First-principles data

Formula & Symmetry & Case & Theory & Remark & Result & experimental value \\
\hline
HgCd2Te2Se & I-4m2 & - & r2SCAN+rVV10 & - & density 6.47 g/cm³; energy relative to competing phases 15 meV per atom; cohesive energy 2.30 eV per atom & - \\
Ca-Fe-Al compound CaFe3Al9 & C2/m & - & r²SCAN & - & mean atomic volume 15.2 Å3/atom & - \\
HfSb & P213 & - & r²SCAN & - & K_0 117 GPa & - \\
PrCoGe2 (praseodymium cobalt germanide) & Cmcm & - & r²SCAN & 4f levels left out & calculated E_g 0.00 eV & - \\
NaMoN2 & Pbca & - & r²SCAN & - & mean atomic volume 14.9 Å3/atom & - \\
Ag3TaTe4 & P-43m & - & r2SCAN+rVV10 & - & density 6.57 g/cm³; energy relative to competing phases 0 meV per atom; cohesive energy 3.70 eV per atom & - \\
Tb-Bi compound TbBi & Pm-3m & (321) slab & r2SCAN+rVV10 & - & E_vac − E_F 3.58 eV & - \\
chalcopyrite LiInTe2 & - & temperature: 300, mass of: In, mass: 27.0 & Boltzmann equation in r2SCAN, with In's mass set to 27 & - & relative coherence contribution to the lattice thermal conductivity at 300 K (BTE, r2SCAN, one element's mass changed) 2.03 %; four-phonon scattering fraction for heat-carrying modes at 300 K from the Boltzmann transport equation with r2SCAN and an altered atomic mass for one element 16.7 %; phonon MFP at 50% κ_L accumulation at 300 K from the r2SCAN BTE with the atomic mass of one element modified 86.1 nm; lattice thermal conductivity along the a axis at 300 K from the Boltzmann transport equation in r2SCAN with the atomic mass of one element changed 4.44 W/mK; phonon thermal conductivity along the b axis at T = 300 K from r²SCAN Boltzmann transport calculations with the mass of one atomic species modified 4.44 W/mK; κ_L along c at 300 K (r2SCAN BTE, mass of one atomic species changed) 6.08 W/mK & - \\
CaLa4N4 (calcium lanthanum nitride) & I4/m & - & r²SCAN & - & mean atomic volume 20.3 Å3/atom & - \\
Y2AuSi3 (yttrium gold silicide) & Fmmm & - & r²SCAN & - & K_0 109 GPa & - \\
In5Se8 (indium selenide) & F-43m & - & r2SCAN+rVV10, from the optical spectrum & - & free-carrier plasma frequency ω_p 1.49 eV & - \\
Cs2Mo3O10 (cesium molybdenum oxide) & C2/c & - & r²SCAN & - & formation energy -2.22 eV per atom & formation enthalpy -3077 kJ/mol (monoclinic, powder, 298.15 K, solution calorimetry) \\